At the PET-OMAD-S (machine-learned potential) level, rhombohedral In₆GaP₄As₃ (No. 160) shows a volume of 25.8 Å³ per atom.
According to HSE06, monoclinic Cd₃Zn₃S₄Se₂ (No. 12) has a volume of 19.7 Å³ per atom.
At the SOGGA level, Sn3Si (Imm2) (at 1.5 GPa) shows a volume of 29.4 Å³ per atom.
At the PBEsol level, cubic Au₃Sn (No. 225) shows a volume of 18.7 Å³ per atom.
According to HSE06, Rb3Cs3Cd6AsP5 (P31m) (-1.5% uniaxial strain along [1-100]) has a volume of 31.9 Å³ per atom.
At the MS-B86bl level, AgSnTlS3 (Cmcm) shows a volume of 24.9 Å³ per atom.
At the PBEsol level, cubic CdCoAl₄O₈ (No. 216) shows a volume of 10.0 Å³ per atom.
At the r2SCAN level, oP10-FeB₄ (under uniaxial strain of +2% in the [010] direction) shows a volume of 7.2 Å³ per atom. As measured, unstrained FeB4 (Pnnm) has a volume of 7.28 Å³/atom (diffraction).
According to SevenNet-0 (machine-learned potential), orthorhombic Ta₆V₂Pd (No. 71) (remark: doubtful: it relaxed to a cell whose proportions differ from the given one's by over 8%) has a volume of 17.1 Å³ per atom.
At the LDA level, LiLuS2 (R-3m) (-1.5% biaxial strain in the (0001) plane) shows a volume of 17.7 Å³ per atom.
According to PBEsol, rhombohedral InGa₄Al₂N₇ (No. 160) has a volume of 11.7 Å³ per atom.
According to TPSS, L12 VRh₃ has a volume of 13.5 Å³ per atom. As measured, it has a volume of 13.66 Å³/atom (diffraction).